{"compound": "CaIn2Te4", "space_group": "Cccm", "method": "r2SCAN+rVV10", "V/N [Å^3/atom]": 34}
{"compound": "Ra2Pd3Tl", "space_group": "Cm", "method": "r2SCAN meta-GGA", "V/N [Å^3/atom]": 29}
{"compound": "K2ZnBr4", "space_group": "P21/m", "method": "r2SCAN+rVV10", "V/N [Å^3/atom]": 32, "experiment": "volume 33.26 Å³/atom (291 K, diffraction)"}
{"compound": "triclinic Mn4Al11", "method": "r2SCAN meta-GGA", "V/N [Å^3/atom]": 14, "experiment": "volume 14.45 Å³/atom (diffraction)"}
{"compound": "DyScS3", "space_group": "Pnma", "method": "r2SCAN meta-GGA", "V/N [Å^3/atom]": 21}
{"compound": "CsPt2Ag3", "space_group": "P6/mmm", "method": "GGA-PBE", "V/N [Å^3/atom]": 23}
{"compound": "Ba2Pt2Al", "space_group": "Immm", "method": "GGA-PBE", "V/N [Å^3/atom]": 27}
{"compound": "HgInAsSe", "space_group": "P-4m2", "method": "GGA-PBE", "V/N [Å^3/atom]": 30}
{"compound": "spinel CaIn2S4", "method": "r2SCAN meta-GGA", "V/N [Å^3/atom]": 25, "experiment": "volume 22.33 Å³/atom (diffraction)"}
{"compound": "Tb2ErNi2", "space_group": "C2/m", "method": "r2SCAN meta-GGA", "V/N [Å^3/atom]": 22}
{"compound": "LaRuGaGe2", "space_group": "Imm2", "method": "r2SCAN meta-GGA", "V/N [Å^3/atom]": 20}
{"compound": "LaPdGe2", "space_group": "Cmcm", "method": "r2SCAN meta-GGA", "V/N [Å^3/atom]": 21}
{"compound": "YBiO4", "space_group": "P4/nbm", "method": "r2SCAN+rVV10", "V/N [Å^3/atom]": 13}
{"compound": "UNpO6", "space_group": "Fmmm", "method": "r2SCAN meta-GGA", "V/N [Å^3/atom]": 18}
{"compound": "Tl3AlTeI4", "space_group": "P1", "method": "r2SCAN+rVV10", "V/N [Å^3/atom]": 39}
{"compound": "KPtGe2As", "space_group": "I4mm", "method": "r2SCAN+rVV10", "V/N [Å^3/atom]": 21}
{"compound": "Na2Th5(CN2)2N6", "space_group": "P-3m1", "method": "r2SCAN meta-GGA", "V/N [Å^3/atom]": 16}
{"compound": "YRhGe", "space_group": "Pnma", "method": "r2SCAN meta-GGA", "V/N [Å^3/atom]": 19}
{"compound": "NaScO2", "space_group": "I4_1/amd", "method": "r2SCAN meta-GGA", "V/N [Å^3/atom]": 11, "experiment": "NaScO2 (R-3m): volume 11.77 Å³/atom (diffraction)"}
{"compound": "KBaSrIr", "space_group": "P3m1", "method": "r2SCAN meta-GGA", "V/N [Å^3/atom]": 48}
{"compound": "GaRhCl6", "space_group": "Fdd2", "method": "r2SCAN meta-GGA", "V/N [Å^3/atom]": 23}
{"compound": "MgTiW3N6", "space_group": "P6_322", "method": "r2SCAN meta-GGA", "V/N [Å^3/atom]": 10}
{"compound": "La2AlSi2", "space_group": "Cmcm", "method": "r2SCAN meta-GGA", "V/N [Å^3/atom]": 24}
{"compound": "Ra2BaTiO5", "space_group": "C2/m", "method": "r2SCAN meta-GGA", "V/N [Å^3/atom]": 18}
{"compound": "VO(BO3)", "space_group": "P3", "method": "r2SCAN meta-GGA", "V/N [Å^3/atom]": 18}
{"compound": "K2NiF4-type Rb2ZnF4", "space_group": "I4/mmm", "method": "r2SCAN meta-GGA", "V/N [Å^3/atom]": 17}
{"compound": "NdRu3B2", "space_group": "P6/mmm", "method": "r2SCAN meta-GGA", "V/N [Å^3/atom]": 13, "experiment": "volume 13.32 Å³/atom (diffraction)"}
{"compound": "layered perovskite K2MgF4", "method": "r2SCAN meta-GGA", "V/N [Å^3/atom]": 15}
{"compound": "Ir3PtB", "space_group": "P-3m1", "method": "r2SCAN meta-GGA", "V/N [Å^3/atom]": 13}
{"compound": "BiGa2Al(BO3)4", "space_group": "C2", "method": "r2SCAN meta-GGA", "V/N [Å^3/atom]": 10}
{"compound": "MgMoO3", "space_group": "C2/m", "method": "r2SCAN meta-GGA", "V/N [Å^3/atom]": 11}
{"compound": "CsNb3Bi2Sb3", "space_group": "P6_3/mmc", "method": "r2SCAN+rVV10", "V/N [Å^3/atom]": 30}